Simulation summary

compound	symmetry	case	functional	remark	conduction band minimum below the vacuum level [eV]	measured
HfSn₂S₂Se₄	C2/m	2D slab, 2 ML	HISS+SOC	-	5.41	-
TiS₂	C2/m	2D slab, 4 ML	r2SCAN+D3(BJ)	-	5.91	-
InGeTe₃	P-31m	2D slab, 2 ML	r2SCAN	-	4.39	-
Ge₂PtS₂Te₂	-	Va_Pt[0] in a sheet, 35 atoms per supercell	HSE06	-	5.20	-
RbAu2AsS4	I222	(100) surface, 9.3 Å film	PBEsol	-	4.35	-
MgBe₂Zn₂S₅(11-20) surface	R3m	5.5 Å slab	N12-SX	-	3.09	-
Ba4SbTe2Br	I4/mmm	(100) surface, 10.3 Å film	rev-vdW-DF2	-	2.69	-
Lu₂Zr₂O₇(1 1 0) surface	C2/m	16.3 Å slab	PBEsol	-	3.17	-
ScPbIO6	P312	(11-20) surface, 10.7 Å film	mBEEF	-	5.05	-
Ga6Se5S	Cm	sheet, 1 layer	rVV10	doubtful	4.34	-
HfVSnS₆	Cm	2D slab, layer number N = 1	r2SCAN+rVV10	-	6.12	-
KTlSe₃(1 1 0) surface	Cmc2₁	6.0 Å slab	r2SCAN	-	2.75	-
SnGeTe₂(0 1 0) surface	Cm	10.7 Å slab	HISS	-	4.12	-
CdSbP(1 0 0) surface	C2	8.8 Å slab	HISS	-	4.01	-
YTaN₂O(1 1 0) surface	Pmc2₁	9.4 Å slab	TASK	-	2.34	-
CsI₂Br(0 0 1) surface	Pnma	14.5 Å slab	HISS+SOC	-	3.62	-
Zn₂PAt(1 1 0) surface	I-42d	4.2 Å slab	HSE12	-	2.98	-
MoTe₂	P-6m2	2D slab, layer number N = 1	HISS+SOC	-	3.82	MoTe2 (P63/mmc): electron affinity 4.14 eV (film, 5.6 nm, UPS valence edge combined with the Tauc gap)
Cd₃ZnS₃Te(11-20) surface	P3m1	8.3 Å slab	PBEsol	-	4.03	-
Tl₄InBr₅(1 0 0) surface	I4/m	10.3 Å slab	HSE06	-	2.56	-
Sr₂ZnNBi(0 1 0) surface	P2₁/m	6.3 Å slab	r2SCAN	doubtful	2.84	-
Rb₂N₃I(1 0 0) surface	P4/mbm	12.4 Å slab	HSE06	-	1.14	-
Ge2SeTe	-	sheet	LDA	doubtful	3.84	-
AgZn₂GaO₄(1 0 0) surface	I-42m	7.2 Å slab	PBEsol	-	5.99	-